DFT results

Formula  Symmetry  System  measured  Method  Remark  Volume [Å³/atom]
ZrWSi  P-62m, hexagonal  at a pressure of 3 GPa  -  DFT-PBEsol  -  16.2
ordered WS1.25Se0.75  Pm, monoclinic  -  -  PBE+D3(BJ)  -  18.3
SrTiO2Se  Pmm2  at 5 GPa  -  DFT (LDA)  -  15.6
SnCSi2O8  C2, monoclinic  -  -  DFT-PBE  -  12.7
WTiO4  Cmmm, orthorhombic  ε_biax = +1% in the (010) plane  -  MACE-MPA-0 (machine-learned potential)  doubtful: it relaxed to a cell whose proportions differ from the given one's by over 8%  11.7
ordered Rb0.75Na0.25MgF3  Im-3m, cubic  ε_biax = +1.5% in the (111) plane  -  PET-OMat-S (machine-learned potential)  -  13.9
Ni2In-type CaH2  P63/mmc, hexagonal  -  CaH2 (Pnma): volume = 11.98 Å³/atom (diffraction)  DFT-PBE  -  11.2
rock-salt ZnO  Fm-3m  -  ZnO (P63mc): volume = 11.90 Å³/atom (293 K, diffraction)  r2SCAN+D3(BJ)  -  9.6
delta-TiH2  Fm-3m  -  volume = 7.42 Å³/atom (diffraction)  TPSS  -  7.1
NiAg  R-3m, rhombohedral  -  -  MACE-MPA-0 (machine-learned potential)  -  14.5
HfMo2Si6  C222, orthorhombic  -  -  DFT-r2SCAN  -  14.2
Sb2Te3  R-3m, rhombohedral  ε_biax = +1% in the (0001) plane  unstrained Sb2Te3 (R-3m): volume = 31.97 Å³/atom (302 K, diffraction)  PBE+D3(BJ)  -  31.7